{"formula": "Mn8Sb15O29(AsO4)", "sg": "Pm", "xc": "r2SCAN+U", "bulk modulus [GPa]": 47}
{"formula": "Nb₁₀NiSi₅", "sg": "I422, no. 97", "xc": "r²SCAN", "net moment [μB per atom]": 0.00}
{"formula": "Pt₄AgAu", "sg": "P3m1, no. 156", "xc": "r²SCAN", "energy of formation [eV per atom]": 0.00}
{"formula": "Ca₃C₁₈F₂", "sg": "Cm, no. 8", "xc": "r2SCAN+rVV10", "remark": "with most of the surface rearranged", "elongation of the equilibrium shape": 1.11, "flatness of the equilibrium shape": 5.03, "share of the equilibrium shape on its main form of face [%]": 46, "mean surface energy of the equilibrium shape [J/m²]": 0.74, "formation energy of a 5 nm particle [eV per atom]": -0.456, "sphericity of the equilibrium shape": 0.58}
{"formula": "InAl₂Cl₇(100) surface", "sg": "C2, no. 5", "xc": "r²SCAN", "surface energy [J/m²]": 0.06}
{"formula": "(NH₄)₂Cd(NH₃)₂(C₂O₄)Cl₂", "sg": "P1̄, no. 2", "xc": "a fit to the RPA's screening (on r2SCAN's bands)", "inverse range of the screening [Å⁻¹]": 1.33}
{"formula": "Na₂LiSi₂B₆", "sg": "P3̄m1, no. 164", "xc": "r²SCAN", "shear modulus [GPa]": 50, "Young's modulus [GPa]": 120}
{"formula": "La4YAu2Bi", "sg": "C2/m", "xc": "r2SCAN+rVV10", "shear modulus [GPa]": 18, "Young's modulus [GPa]": 48}
{"formula": "LuBiO4", "sg": "P2/c", "xc": "r²SCAN", "bulk modulus [GPa]": 148}
{"formula": "double perovskite Sr₂CdTeO₆", "xc": "r²SCAN", "net moment [μB per atom]": 0.00}
{"formula": "CaMnO₃ (calcium manganite)", "sg": "Pnma, no. 62", "xc": "r²SCAN", "volume [Å³ per atom]": 10.2}
{"formula": "La₃InGa₂N₆", "sg": "Cc, no. 9", "xc": "r2SCAN+rVV10", "energy of formation [eV per atom]": -0.99}
{"formula": "D019 MgCd₃(0001) surface", "xc": "r2SCAN+rVV10", "surface energy [J/m²]": 0.68}
{"formula": "HfO2", "sg": "Pca21", "xc": "DD-r2SCANH with spin-orbit coupling", "computed band gap [eV]": 6.83, "experiment": "HfO2 (P21/c): band gap = 5.9 eV"}
{"formula": "CsLa2ThSb2Te2", "sg": "R-3m", "xc": "r2SCAN+rVV10", "surface energy of the lowest termination of the easiest face [J/m²]": 0.45}
{"formula": "ScCoRhGa", "sg": "F4̄3m, no. 216", "xc": "r²SCAN", "bulk modulus [GPa]": 144}
{"formula": "Tl₂Ag₇Zn₁₆Al₇Te₃₂", "sg": "P4̄2m, no. 111", "xc": "HSE06", "computed band gap [eV]": 0.89}
{"formula": "MgHf₅N₆", "sg": "C2/m, no. 12", "xc": "r²SCAN", "shear modulus [GPa]": 180, "Young's modulus [GPa]": 440}
{"formula": "Ti₂GaAl₄Si", "sg": "Cmmm, no. 65", "xc": "PBEsol", "density [g/cm³]": 4.15, "energy above competing phases [meV/atom]": -1, "states at Fermi level [per eV per atom]": 0.27}
{"formula": "double perovskite tricalcium tungstate", "xc": "HSE06", "volume [Å³ per atom]": 12.9, "experiment": "volume = 12.91 Å³/atom (diffraction)"}
{"formula": "BaRu(SO4)2", "sg": "C2/m", "xc": "HSE06", "computed band gap [eV]": 3.55}
{"formula": "ZrSe₂ (zirconium diselenide)", "sg": "Fd3̄m, no. 227", "xc": "HSE06", "energy of formation [eV per atom]": -1.54}
{"formula": "MgTaN2", "sg": "I41/amd", "case": "(100) surface", "xc": "r2SCAN+rVV10", "surface energy [J/m²]": 1.74}
{"formula": "Ca₁₄Ac₇P₆NI₂₈", "sg": "P3, no. 143", "xc": "r2SCAN+U ΔSCF, scaled to measurement", "estimated energy of Ce³⁺'s lowest 4f-5d absorption [eV]": 2.30}